Computed values

According to r2SCAN+D4, ZnGdCsTe3 (space group Cmcm) has a calculated E_gap of 1.84 eV. In the lab, ZnGdCsTe3 (Cmcm) shows a band gap of 2.12 eV (orthorhombic, approximate). According to r2SCAN, TaCl5 (space group C2/m) has a cohesive energy per atom of 3.97 eV/atom. At the BLYP level, WCaO4 (space group I41/a) (remark: the highest of several in any direction) shows a νLO(Γ) of 854 1/cm. At the HSE06 level, Au2Nb (space group P6/mmm) shows a lattice parameter a of 4.659 angstrom and a c-axis length of 2.723 angstrom. Experimentally, Au2Nb (P6/mmm) has a = 4.63, c = 2.73 Å (diffraction). According to RPBE, C15 Zn2Hf (space group Fd-3m) has a heat of formation of -0.20 eV/atom. According to SCAN, NdScO3 (space group Pnma) has a K0 of 176 GPa. According to r2SCAN, Pb2NbO8Se2Cl (space group P21) has a heat of formation of -1.58 eV/atom. At the revPBE level, geikielite (MgTiO3) (space group R-3) (remark: the highest of several in any direction) shows a νLO(Γ) of 768 1/cm.